TaMn2 [Fd-3m] / DFT (r2SCAN) / cell volume per atom: 13.8 Å³ per atom [lab value: TaMn2 (P63/mmc): volume = 13.26 Å³/atom (diffraction)]